Computed values

Formula	Space group	Functional	Calculated Eg [eV]	lab value
Co₂GeO₄ (cobalt orthogermanate)	Fd3̄m, no. 227	r2SCAN+U	2.3	optical gap = 3.16 eV (at an unstated temperature, by diffuse reflectance spectroscopy)
GaHf₃N₂	P6₃/mmc, no. 194	HSE06	0.0	-